Crystal & Space group & Method & Volume [Å³/atom] & expt. \\
\hline
Au-Pb compound AuPb2 & I4/mcm & PET-OMAD-S (machine-learned potential) & 25 & volume 25.13 Å³/atom (diffraction) \\
LiIn3 & Pm-3m & r2SCAN meta-GGA & 23 & - \\
strontium titanium oxide (SrTiO3) & R3m & DFT (PBE) & 12 & SrTiO3 (Pm-3m): volume 11.91 Å³/atom (diffraction) \\
indium antimonide (InSb) & - & DFT (PBE) & 37 & volume 33.85 Å³/atom (diffraction) \\
Cd6S5Te & P1 & BLYP+D3 & 27 & - \\
A15 Nb3Ga & - & DFT (PBE) & 17 & volume 17.21 Å³/atom (diffraction) \\
magnesium scandium gallium oxide (MgScGaO4) & R3m & DFT (PBEsol) & 11 & - \\
Ga3PO7 & R3m & DFT (PBE) & 12 & volume 10.98 Å³/atom (293 K, diffraction) \\
gold chromium oxide (AuCrO2) & R-3m & PET-OMat-S (machine-learned potential) & 13 & - \\
Pd-Ni-Bi compound PdNiBi2 & P-3m1 & MACE-MPA-0 (machine-learned potential) & 21 & - \\
ordered Ta0.5Nb0.5C & C2/m & PET-OMat-S (machine-learned potential) & 11 & - \\
Zn3Cd2S3Se2 & Cm & r2SCAN meta-GGA & 23 & - \\
Ga2Al2NSb3 & P-4m2 & DFT (PBEsol) & 24 & - \\
rubidium gold chloride (RbAuCl3) & C2/m & PET-OMat-S+D3(BJ) (machine-learned potential) & 29 & - \\
Fe-Co-Ni compound Fe2CoNi & P4/mmm & DFT (PBEsol) & 11 & - \\
Nb3WS3Se4Te & Cm & rev-vdW-DF2 & 21 & - \\
ordered Hf0.5Zr0.5SiSe0.5S0.5 & P4mm & PET-OMAD-S (machine-learned potential) & 17 & - \\
Si3Ge2Sn & Imm2 & PET-MAD-S 1.6 (machine-learned potential) & 23 & - \\
Si2GeO6 & C222 & DFT (PBEsol) & 15 & - \\
Hg2ZnTeS2 & Imm2 & PET-OMat-S+D3(BJ) (machine-learned potential) & 26 & - \\
RbBiF4 & R-3m & SevenNet-0 (machine-learned potential) & 19 & - \\
BiNbTe3Se & Pmn21 & PBE+D3(BJ) & 29 & - \\
yttrium aluminum fluoride (Y3AlF12) & Im-3m & SevenNet-l3i5 (machine-learned potential) & 19 & - \\
ordered Sn0.125Si0.875 & Fmm2 & DFT (PBE) & 22 & - \\
Al3Sb2As & P3m1 & DFT (PBE) & 28 & - \\
ordered Sn0.25Si0.75O2 & Immm & MACE-MPA-0+D3(BJ) (machine-learned potential) & 9 & - \\
TiGeO4 & Cmmm & MACE-MPA-0 (machine-learned potential) & 10 & - \\
wurtzite ZnS & P63mc & WC & 20 & volume 19.81 Å³/atom (diffraction) \\
scandium tantalum oxide (ScTaO4) & Cmmm & DFT-LDA & 11 & - \\
Eu-Al-Ga compound EuAlGa3 & I4mm & DFT (PBE) & 21 & - \\
ordered Al0.25In0.5Ga0.25N & Cm & DFT (PBEsol) & 13 & - \\
ordered In1.5Ga0.5O3 & R3 & DFT (PBEsol) & 12 & - \\